Compound & Symmetry & System & Method & Calculated band gap [eV] & measured \\
\hline
BaTa$_2$As$_2$O$_{11}$ & No. 166 & sheared by +1.5% between the [1$\bar{1}$00] and [11$\bar{2}$0] axes & HSE06 & 4.3 & - \\
stannite Cu2ZnGeSe4 & I-42m & - & HSE06 & 0.9 & Cu2ZnGeSe4 (phase not stated): band gap = 1.63 eV (direct) \\
CdI2-type SiS$_2$ & - & - & M05 & 2.9 & - \\
ordered Ba$_{0.25}$Ca$_{0.75}$O & No. 221 & fixed SrCa$_3$O$_4$ cell & DD-r2SCANH & 4.5 & - \\
BiSb$_5$Se$_6$Te$_3$ & No. 156 & - & r2SCAN & 0.7 & - \\
BiGaCl6 & R-3 & - & DD-r2SCANH & 4.2 & - \\
cerium platinum silicide CePtSi & No. 109 & pressure: 3 GPa & r2SCAN & 0.0 & CePtSi (I41md) at ambient pressure: band gap = 0 eV (a metal, no gap) \\
C26H16 & P-1 & at 0.5 GPa & rVV10 & 0.0 & C26H16 (P-1) at ambient pressure: optical gap = 1.4 eV (lowest singlet exciton) \\
MgBi2O6 & P-31m & - & HSE06 & 1.8 & MgBi2O6 (trirutile, P42/mnm): band gap = 1.61 eV \\
Nb8Re & I4/mmm & - & PBEsol+DMFT & 0.0 & - \\
Al$_4$SiO$_8$ & No. 12 & biaxially strained by -2.4% in the (001) plane & HSE06 & 7.0 & unstrained Al4SiO8 (mullite, Pbam): band gap = 7.7 eV (single crystal, electron energy loss) \\
YZrTiNi9 & R3m & - & vdW-DF2 & 0.0 & - \\